| Crystal | Symmetry | Case | Theory | Result | experiment |
|---|---|---|---|---|---|
| rhombohedral LAO | - | external pressure of 4 GPa | SCAN | volume 10.6 Å³/atom | LaAlO3 (R-3c) at ambient pressure: volume = 11.05 Å³/atom (diffraction) |
| BeZnSeTe | P3m1, no. 156 | under biaxial strain of +1.5% in the (0001) plane | PET-MAD-S 1.6 (machine-learned potential) | mean lattice thermal conductivity at 300 K 17.65 W/(m K); lattice thermal conductivity across the c axis at 300 K 18.54 W/(m K); lattice thermal conductivity along the c axis at 300 K 15.87 W/(m K); mean lattice thermal conductivity at 300 K with a single isotope of each element 18.89 W/(m K) | - |
| B2 nickel monoaluminide | - | - | EAM (force field) | volume 13.3 Å³/atom | volume = 11.96 Å³/atom (diffraction) |
| TaNbSi | P3m1, no. 156 | - | PBEsol | energy of formation -0.06 eV/atom | - |
| MgZnO2 | P-4m2 | +1.6% biaxial strain in the (100) plane, other dimensions held | PET-OMat-S+D3(BJ) (machine-learned potential) | energy relative to the unstrained cell 5.453 meV/atom; mean in-plane stress, positive in tension 4.392 GPa | - |
| PdSb (palladium antimonide) | P63/mmc, no. 194 | using the NiSb cell parameters | PBEsol | mean distance to the nearest neighbour 2.565 Å; mean distance from the Pd site to its 8 nearest neighbours 2.578 Å | - |
| Li3As | Fm-3m | - | PBE0 | theoretical band gap 2.51 eV | - |
| Al4P3As | P-4m2 | - | PBE | lowest optical phonon at the zone centre (negative if imaginary) 95.76 cm⁻¹ | - |